DFT results

ZrTiSi2 in P21/m, (010) surface, 5.5 Å film by revPBE -> work function 3.76 eV
CsKNaScF6 in Pmmm by DFT (PBE) -> calculated band gap 4.82 eV
ordered GaP0.5As0.5 in C2/m by PET-OMat-S (machine-learned potential) -> volume 22.6 Å³/atom
Ga8PN7 in Fm-3m by DFT (PBE) -> volume 10.8 Å³/atom
rutile VO2 in P42/mnm, (100) surface, 4.6 Å film by DFT (PBEsol) -> net moment 0.33 μB/atom
beta-indium(II) selenide, 2D sheet, 1-layer slab by r²SCANh+D4 -> ionization energy 6.63 eV
β-niobium subnitride by revPBE (remark: doubtful: it includes the strain energy of another functional's geometry) -> energy of formation -0.95 eV/atom; vs measured: formation enthalpy = -0.8832 eV/atom (298.15 K, combustion bomb calorimetry)
CuAl2-type CrSb2 in I4/mcm, (101) surface, 8.6 Å film by DFT-LDA -> density of states within about 0.2 eV of the Fermi level 0.914 states/eV per atom, spin polarisation near the Fermi level 30.20 %, largest spin moment on one atom 2.791 μB